Computed values

With DFT (PBEsol), we obtain for Pb2ZrTiO6 (R3m) (+1.6% biaxial strain in the (0001) plane) a volume of 13.6 Å³ per atom.

With r2SCAN meta-GGA, we obtain for W<sub>2</sub>N (P4<sub>2</sub>/mnm) a volume of 12.5 Å³ per atom.

Calculations on NiAuAg<sub>6</sub>In<sub>4</sub> (Cm) with DFT-LDA yield a volume of 17.2 Å³ per atom.

With PET-OMAD-S (machine-learned potential), we obtain for Cs6OBr4 (R-3c) (-0.8% biaxial strain in the (0001) plane) a volume of 40.8 Å³ per atom.

When PbTe (Fm-3m) is measured, the volume is 33.36 Å³/atom (120 K, diffraction). Calculations on altaite (PbTe) with DFT (PBE) yield a volume of 35.4 Å³ per atom.

With PW91, we obtain for Sn<sub>4</sub>SiGe<sub>3</sub> (Cm) (under biaxial strain of -1.5% in the (001) plane) a volume of 29.1 Å³ per atom.

Measurements on C (Fd-3m) find a volume of 5.67 Å³/atom (293 K, diffraction). Calculations on diamond (C) with optB88-vdW yield a volume of 5.9 Å³ per atom.

Calculations on SnCd4SeTe4 (R3m) with DFT (PBEsol) yield a volume of 26.8 Å³ per atom.

With DFT (PBE), we obtain for Be<sub>2</sub>NiZnAl<sub>2</sub> (Pm) a volume of 13.3 Å³ per atom.

Calculations on TaWSe<sub>4</sub> (P-3m1) (uniaxial [1-100] strain of +1.6%) with PBE+D3(BJ) yield a volume of 20.8 Å³ per atom.

With DFT (PBE), we obtain for WMoO6 (P4mm) a volume of 14.4 Å³ per atom.

With PET-OMAD-S+D3(BJ) (machine-learned potential), we obtain for InPS<sub>2</sub>Te<sub>2</sub> (C2) (remark: doubtful: it relaxed to a cell whose proportions differ from the given one's by over 8%) a volume of 26.7 Å³ per atom.

With DFT (PBEsol), we obtain for ZrTiSi<sub>2</sub> (Pmc2<sub>1</sub>) (uniaxial [001] strain of +1%) a volume of 16.1 Å³ per atom.

With AM05, we obtain for Hg<sub>2</sub>STe (P4/mmm) (under an applied pressure of 3 GPa) a volume of 23.2 Å³ per atom.

With r2SCAN meta-GGA, we obtain for ScAl<sub>3</sub>O<sub>6</sub> (R3) a volume of 9.2 Å³ per atom.

Calculations on ZnGeAl (P4mm) with DFT (PBE) yield a volume of 18.2 Å³ per atom.

Calculations on Hg<sub>4</sub>ZnS<sub>5</sub> (R3m) (under biaxial strain of -0.8% in the (10-10) plane) with DFT (PBE) yield a volume of 25.3 Å³ per atom.

In experiments on CuInTe2 (I-42d), the volume is 29.33 Å³/atom (diffraction). With PBE+D4, we obtain for CuInTe2 (C2/m) a volume of 24.5 Å³ per atom.

Calculations on Zn4TeSeS2 (Cm) with revPBE yield a volume of 24.5 Å³ per atom.

Calculations on Sc<sub>2</sub>Al<sub>3</sub>BN<sub>6</sub> (P3m1) with DFT (PBE) yield a volume of 11.2 Å³ per atom.

Calculations on Fe<sub>6</sub>CoPt (P4/mmm) with DFT (PBEsol) yield a volume of 11.8 Å³ per atom.

Calculations on Pb<sub>3</sub>SnTe<sub>4</sub> (P4/mmm) (under biaxial strain of +2.4% in the (001) plane) with DFT (PBE) yield a volume of 36.5 Å³ per atom.

Calculations on BaLaTi2O6 (Fm-3m) with r2SCAN meta-GGA yield a volume of 12.4 Å³ per atom.

With r2SCAN meta-GGA, we obtain for PdFe (Pm-3m) (remark: not the ground state) a volume of 14.0 Å³ per atom.

Experimentally, unstrained La2IrIn8 (P4/mmm) has a volume of 24.79 Å³/atom (293 K, diffraction). Calculations on La<sub>2</sub>IrIn<sub>8</sub> (P4/mmm) (under biaxial strain of +2.4% in the (001) plane) with DFT (PBEsol) yield a volume of 25.0 Å³ per atom.

With PET-MAD-S 1.6 (machine-learned potential), we obtain for CdMgTe<sub>2</sub> (P3m1) (under biaxial strain of +0.8% in the (0001) plane) a volume of 34.8 Å³ per atom.

Calculations on ZrSi<sub>5</sub>N<sub>8</sub> (F-43m) with DFT (PBEsol) yield a volume of 9.2 Å³ per atom.

With EAM (force field), we obtain for AgAl (R-3m) (remark: doubtful: it relaxed to a cell whose proportions differ from the given one's by over 8%) a volume of 16.6 Å³ per atom.

With PET-OMat-S (machine-learned potential), we obtain for MoC (P3m1) a volume of 11.9 Å³ per atom.

In experiments on CdTe (F-43m), the volume is 34.01 Å³/atom (diffraction). Calculations on NaCl-type CdTe with SevenNet-l3i5 (machine-learned potential) yield a volume of 28.8 Å³ per atom.

Experimentally, AgIn2 (I4/mcm) at ambient pressure has a volume of 22.17 Å³/atom (diffraction). With PET-MAD-S 1.6 (machine-learned potential), we obtain for AgIn2 (R3m) (at 2 GPa) a volume of 21.8 Å³ per atom.

With DFT (PBE), we obtain for CuPt-ordered InGaSb<sub>2</sub> (R3m) (under biaxial strain of -1.2% in the (0001) plane) a volume of 32.7 Å³ per atom.